Computed values

MACE-MPA-0 (machine-learned potential) gives KAlHfTiO<sub>6</sub> in F-43m (remark: without LO-TO splitting) a highest zone-center phonon frequency of 854 cm-1.
HSE06 gives VAu<sub>3</sub> in Pm-3m (lattice parameters set to VPt<sub>3</sub> values) (remark: doubtful: the result may have an error that comes from the set-up or the analysis) a bulk modulus of 206 GPa.
PBEsol predicts that Ba<sub>3</sub>HfMn<sub>2</sub>O<sub>9</sub> in P-3m1 (shear strain of +3% between the [0001] and [11-20] directions) has a computed band gap of 1.30 eV.
PBEsol+U predicts that BaCaMnO<sub>4</sub> in I4mm has a largest spin moment on one atom of 3.003 μB.
HSE06 predicts that ullmannite-type IrBiS (-3.6% [001] uniaxial strain) has a computed smallest direct gap of 1.710 eV, an energy relative to the unstrained cell of 21.77 meV/atom and a uniaxial stress, positive in tension of -10.11 GPa.
PET-OMAD-S (machine-learned potential) predicts that Cs<sub>2</sub>K<sub>2</sub>CdAsP in R3m has a volume of 40.5 Å³/atom.
PBEsol predicts that SrPdF<sub>5</sub> in Immm (lattice parameters set to CaPdF<sub>5</sub> values) has a density of states within about 0.2 eV of the Fermi level of 0.103 states/eV per atom.
r2SCAN gives Fr<sub>4</sub>HgP<sub>2</sub> in R-3m a hole mass (harmonic mean over directions) of 1.003 m_e, a shear modulus (Hill average) of 5.95 GPa, a Young's modulus (Hill average) of 15.59 GPa, an elastic constant C11 of 22.79 GPa and an elastic constant C12 of 10.15 GPa.
optB88-vdW predicts that MnP-type ruthenium monophosphide has a density of states within about 0.2 eV of the Fermi level of 0.556 states/eV per atom.
r2SCAN predicts that Ti<sub>2</sub>Cu<sub>3</sub>Ag<sub>3</sub> in Pmm2 (ε<sub>biax</sub> = +2.4% in the (001) plane, all other strains zero) has a mean distance to the nearest neighbour of 2.695 Å, a shortest distance from Ti to its first shell of neighbours of 2.710 Å and a longest distance from Ti to its first shell of neighbours of 2.921 Å.
r2SCAN+rVV10 predicts that MoTaS<sub>4</sub> in P-6m2 (-0.5% [0001] uniaxial strain) has a density of states within about 0.2 eV of the Fermi level of 0.389 states/eV per atom, an energy relative to the unstrained cell of 0.133 meV/atom and a uniaxial stress, positive in tension of -0.276 GPa.
PBEsol gives La<sub>6</sub>Sb<sub>3</sub>PSe<sub>2</sub> in C2/m (lattice parameters set to La<sub>6</sub>As<sub>3</sub>PSe<sub>2</sub> values) a bulk modulus of 94 GPa.
r2SCAN+D3(BJ) predicts that ZrTiTe4 in P2/m (-1.2% biaxial strain in the (100) plane) has a volume of 28.3 Å³/atom.
PBEsol gives B2SbAs in Cm a computed smallest direct gap of 0.554 eV.
Experiment gives YNbO4 (C2/c) an optical gap of 4.4 eV (at an unstated temperature, from Tauc plots of transmittance, on a single crystal). GLLB-SC predicts that tetragonal yttrium orthoniobate has a computed band gap of 6.52 eV.
AM05 predicts that MnReIr<sub>8</sub> in P4/m (up-up-down spin configuration) has a largest spin moment on one atom of 2.395 μB.
PBEsol predicts that Pt<sub>2</sub>Ge<sub>3</sub> in P-3m1 has a formation energy of -0.25 eV/atom.
HSE06 gives RhPt<sub>5</sub>Ag<sub>4</sub> in P4/mmm a volume of 15.9 Å³/atom.
HSE06+D3 predicts that La<sub>2</sub>GeCl<sub>2</sub> in R-3m ((0001) biaxial strain, ε = +2.4%) has a mean electron effective mass of 0.45 m_e.
optPBE-vdW predicts that Zr<sub>2</sub>TaMn<sub>3</sub> in P4/mmm (+1.6% [001] uniaxial strain) (remark: doubtful) has a spin polarisation near the Fermi level of -38.84 %.
LDA gives MgNiPI in Pmm2 (remark: doubtful: it includes the strain energy of another functional's geometry) a formation energy of -0.32 eV/atom.
PBEsol predicts that KNaPuCl<sub>6</sub> in Cm has a computed band gap of 0.38 eV.
r2SCAN+rVV10 predicts that BTe in Fmm2 (shear strain of +2.25% between the [010] and [100] directions) has an energy relative to the unstrained cell of 0.519 meV/atom and a shear stress of 0.339 GPa.
r2SCAN predicts that Be<sub>2</sub>HgZnTeSe<sub>3</sub> in Cm ((001) biaxial strain, ε = -1.6%) has a mean electron effective mass of 0.16 m_e.